{"formula": "TiMo7N8", "sg": "P-6m2", "xc": "r²SCAN", "density of states within about 0.4 eV of the Fermi level [states/eV per atom]": 0.394}
{"formula": "monoclinic HfAu5", "sg": "C2/m, monoclinic", "case": "(100) face, 8.8 Å thick film", "xc": "r2SCAN+SOC", "density of states within about 0.2 eV of the Fermi level [states/eV per atom]": 0.456}
{"formula": "rhombohedral Cd2HgSe3", "sg": "R3, rhombohedral", "case": "Ga dopant on a Cd site (Ga_Cd) (site 2 of 2), on 1 of 8 sublattice sites", "xc": "HSE", "calculated widest gap near the Fermi level [eV]": 0.353, "calculated gap between filled and empty levels [eV]": 0.000}
{"formula": "hexagonal Ta2CrB6", "sg": "P6/mmm, hexagonal", "case": "P dopant on a B site (P_B) (site 1 of 2), on 1 of 24 sublattice sites", "xc": "PBEsol+DMFT", "largest lasting moment of a d shell in the paramagnet [μB]": 1.510, "largest instantaneous moment of a d shell [μB]": 2.379}
{"formula": "D019 WCo3", "sg": "P6_3/mmc, hexagonal", "xc": "TM", "density of states within about 0.4 eV of the Fermi level [states/eV per atom]": 0.728, "spin polarisation near the Fermi level [%]": -2.87, "largest spin moment on one atom [μB]": 0.397}
{"formula": "monoclinic Ge2SbTe4", "sg": "C2/m, monoclinic", "case": "(110) face, 11.6 Å thick film", "xc": "DFT-LDA", "remark": "doubtful: it includes the strain energy of another functional's geometry", "surface energy [J/m²]": 0.47}
{"formula": "monoclinic Hf3Rh2CuGaAl2", "sg": "Cm, monoclinic", "xc": "GGA-PBEsol", "remark": "doubtful: the average over energy may be far from the value at the Fermi level itself, and can even change the other way", "density of states within about 0.4 eV of the Fermi level [states/eV per atom]": 0.378}
{"formula": "TaWMo2N4", "sg": "P-3m1", "case": "neutral Ta vacancy, 32-atom cell", "xc": "r²SCAN", "mean outward shift of the defect site's first shell of neighbours [Å]": 0.011, "largest shift of a host atom [Å]": 0.090}
{"formula": "cubic Cu7Al", "sg": "Fm-3m, cubic", "case": "neutral Cu antisite on the Al site (Cu_Al), 32 atoms per supercell", "xc": "r²SCAN", "mean outward shift of the defect site's first shell of neighbours [Å]": -0.013, "largest shift of a host atom [Å]": 0.013}
{"formula": "orthorhombic PdNi3B2", "sg": "Fmm2, orthorhombic", "case": "(110) face, 7.5 Å thick film", "xc": "SCAN+rVV10", "remark": "doubtful: it includes the strain energy of another functional's geometry", "surface energy [J/m²]": 2.33}
{"formula": "KBiS2", "sg": "P-3m1", "case": "neutral K vacancy, 36-atom cell", "xc": "GGA-PBEsol", "calculated widest gap near the Fermi level [eV]": 1.163, "calculated gap between filled and empty levels [eV]": 0.000, "experimental value": "undoped KBiS2 (R-3m): band gap 1.55 eV (powder, diffuse reflectance)"}
{"formula": "Mg2LaZn2Sn2", "case": "(11-20) film, about 9 Å thick (on the ordered crystal's own axes), with Li for the outermost Mg", "xc": "GGA-PBEsol", "work function [eV]": 3.77}
{"formula": "tetragonal CuCdHgAlSe4", "sg": "I-4, tetragonal", "xc": "r²SCAN", "elastic constant C33 [GPa]": 74.68, "elastic constant C44 [GPa]": 29.85, "energy of mixing from CuHg2AlSe4 and CuCd2AlSe4 in the I-4 structure [meV/atom]": 0.086, "Poisson's ratio (Hill average)": 0.342, "longitudinal speed of sound in a polycrystal [km/s]": 3.854, "transverse speed of sound in a polycrystal [km/s]": 1.890}
{"formula": "rhombohedral Sr3CaHf4Sb8", "sg": "R-3m, rhombohedral", "xc": "PET-OMat-S (machine-learned potential)", "volume [Å³ per atom]": 29.7}
{"formula": "trigonal Co2AgAl", "sg": "P3m1, trigonal", "case": "(11-20) face, 5.4 Å thick film", "xc": "PET-OMat-S (machine-learned potential)", "surface energy [J/m²]": 1.30}
{"formula": "monoclinic BaSr2CaSe4", "sg": "P2/m, monoclinic", "case": "neutral Ca antisite on the Sr site (Ca_Sr) (site 1 of 2), 32 atoms per supercell", "xc": "r2SCAN+rVV10", "calculated widest gap near the Fermi level [eV]": 2.466, "calculated gap between filled and empty levels [eV]": 2.466}
{"formula": "rhombohedral Cu3VSSe3", "sg": "R3m, rhombohedral", "xc": "GGA-PBEsol", "volume [Å³ per atom]": 20.3}
{"formula": "monoclinic Y3ScPt4Ag4", "sg": "Cm, monoclinic", "xc": "HSE", "volume [Å³ per atom]": 19.9}
{"formula": "trigonal InAl2P2Sb", "sg": "P3m1, trigonal", "xc": "GGA-PBEsol", "density of states within about 0.2 eV of the Fermi level [states/eV per atom]": 0.154, "shear modulus (Hill average) [GPa]": 26.04, "Young's modulus (Hill average) [GPa]": 68.59, "elastic constant C11 [GPa]": 95.86, "elastic constant C12 [GPa]": 42.26, "elastic constant C13 [GPa]": 40.64}
{"formula": "tetragonal Li2BaTiO4", "sg": "I-42m, tetragonal", "case": "neutral Ti vacancy (V_Ti), 32 atoms per supercell", "xc": "HSE", "remark": "doubtful", "calculated widest gap near the Fermi level [eV]": 2.558}
{"formula": "trigonal FeCo3", "sg": "P-3m1, trigonal", "case": "(10-10) face, 6.4 Å thick film", "xc": "GGA-PBEsol", "magnetic moment [μB per atom]": 1.89}
{"formula": "Ag2Al", "sg": "P4/nmm", "case": "Pt substituting for Ag (next to 12 Ag), 1 in 16", "xc": "HSE", "remark": "doubtful", "density of states within about 0.4 eV of the Fermi level [states/eV per atom]": 0.320}
{"formula": "SrAl", "case": "(10-10)-oriented slab, around 12 angstroms thick, outermost aluminum swapped out for indium", "xc": "TM", "work function [eV]": 2.92}
{"formula": "Ni3Cu3Sn2", "sg": "Pmmm", "case": "neutral Ni vacancy (next to 6 Cu, 2 Ni and 4 Sn), 32-atom cell, from the pure elements", "xc": "r2SCAN+rVV10", "formation energy [eV]": 0.56}